Computed values

LuCoH₆ (R3̄m), +2.25% biaxial strain in the (0001) plane by WC => theoretical band gap 1.21 eV
Ru₂Al (P3̄m1), on the lattice of Cu2Al by hybrid DFT (HSE06) => magnetic moment 0.34 μB per atom
KAgTe (P4/nmm) by BEEF-vdW => formation energy -0.64 eV per atom
InGa₂NAs₂ (Imm2) by hybrid DFT (HSE06) => lowest optical phonon at the zone centre (negative if imaginary) 63.20 cm⁻¹
Ga5P3As2 (Imm2) by DFT (r2SCAN) => density 4.636 g/cm³, mean distance to the nearest neighbour 2.378 Å, lattice constant a 3.915 Å, lattice constant b 19.56 Å, lattice constant c 5.532 Å, mean distance from the Ga site to its 4 nearest neighbours 2.397 Å
BiSbAlS4Br (Cm) by r²SCAN+D3(BJ) => volume 23.4 Å³ per atom
chalcopyrite silver gallium diselenide (I4̄2d) by DFT-PBEsol => lowest optical phonon at the zone centre (negative if imaginary) 24.77 cm⁻¹, mean lattice thermal conductivity at 300 K 1.276 W/(m K), lattice thermal conductivity across the c axis at 300 K 1.317 W/(m K), lattice thermal conductivity along the c axis at 300 K 1.196 W/(m K), mean lattice thermal conductivity at 300 K with a single isotope of each element 1.282 W/(m K); vs observed: thermal conductivity = 1.1 W/(m K) (295 K, earlier value), thermal conductivity = 1.1 W/(m K) (single crystal, in the basal plane), thermal conductivity = 1 W/(m K) (single crystal, along c)
Ti₃Co₂Cu₃ (P6̄2m) by DFT-PBEsol => density of states within about 0.2 eV of the Fermi level 0.657 states/eV per atom, shear modulus (Hill average) 69.30 GPa, Young's modulus (Hill average) 182.1 GPa, elastic constant C11 267.9 GPa, elastic constant C12 114.8 GPa, elastic constant C13 119.9 GPa
geikielite (magnesium metatitanate) (R3̄) by hybrid DFT (HSE06) => theoretical band gap 5.34 eV; vs observed: band gap = 3.7 eV (geikielite)
Mg₂Hg₃S₅ (R3̄m) by r²SCAN+SOC => formation energy -0.70 eV per atom
MgRuPd2 (P4/mmm) by hybrid DFT (HSE06) => formation energy -0.08 eV per atom
In₂Al₂NP₃ (Pmm2) by DFT (r2SCAN) (remark: without LO-TO splitting) => highest zone-center phonon 646 cm⁻¹
KTlS (P3m1) by PET-OMat-S (machine-learned potential) => shear modulus (Hill average) 6.12 GPa, Young's modulus (Hill average) 15.64 GPa, elastic constant C11 21.86 GPa, elastic constant C12 7.92 GPa, elastic constant C13 6.80 GPa, elastic constant C33 19.61 GPa
Ge₅SSe₃Te (R3m) by hybrid DFT (HSE06) => theoretical smallest direct gap 0.852 eV, hole mass (harmonic mean over directions) 0.377 m_e
W₂Mo₂Si₅Ge₃ (I4mm) by DFT-PBEsol => formation energy -0.36 eV per atom
Sc₃Ru₂Al (P4/mmm) by DFT-PBEsol => bulk modulus 121 GPa